DFT results

revTPSS gives orpiment (arsenic(III) sulfide) (P21/c, monoclinic) a longitudinal speed of sound of 2.87 km/s, a transverse speed of sound of 1.80 km/s and a Debye temperature of 174 K. Experimentally, As2S3 (amorphous) has a longitudinal speed of sound of 2.6 km/s (298 K), a transverse speed of sound of 1.49 km/s (290 K) and a Debye temperature of 171 K (from elastic constants, sound velocities).

vdW-DF3-opt2 predicts that cadmium chloride (R-3m, rhombohedral) has a volume of 24.7 Å³ per atom. In the lab, CdCl2 (R-3m) shows a volume of 24.94 Å³/atom (diffraction).